Measurements on unstrained AlN (hexagonal, P63mc) find a band gap of 6.0 eV. Calculations on 2H-aluminum nitride (+1% uniaxial strain along [0001], other dimensions held) with DD-r²SCANH yield a calculated minimum vertical band gap of 6.613 eV. Calculations on YPd$_2$CuGa$_2$ (P-3m1) with HSE (remark: doubtful: it includes the strain energy of another functional's geometry) yield a ΔH$_f$ of -0.8 eV per atom. With r²SCAN, we obtain for ordered Ga$_{0.25}$Al$_{0.75}$N (Amm2) an isotropic average of the lattice thermal conductivity tensor at 300 K of 133.6 W/(m K) and a mean κ$_{lat}$ of the monoisotopic crystal at T = 300 K of 139.9 W/(m K). With DD-r²SCANH, we obtain for BaSr2CaTe4 (P2/m) a calculated minimum vertical band gap of 2.941 eV. Calculations on Cs$_2$Sb$_2$SeTe$_3$ (P1) with GGA-PBEsol yield an electron band mass of 0.65 m0. In experiments on NbIr3 (Pm-3m), the volume is 14.75 Å³/atom (diffraction). With r²SCAN+D3(BJ)-ATM, we obtain for L12 NbIr$_3$ an average volume per atom of 15 Å³ per atom. Calculations on gamma-titanium aluminide (+3.6% shear strain between [001] and [110]) with EAM (force field) yield a lowest optical phonon frequency at Γ (imaginary shown as negative) of 264.0 cm-1. Calculations on ScLiGaAl (Pmmm) with r²SCAN+SOC yield a near-Fermi-level density of states (DOS, window half-width ≈ 0.2 eV) of 0.449 states/eV per atom and an average electron speed at the Fermi level of 5.541 10⁵ m/s.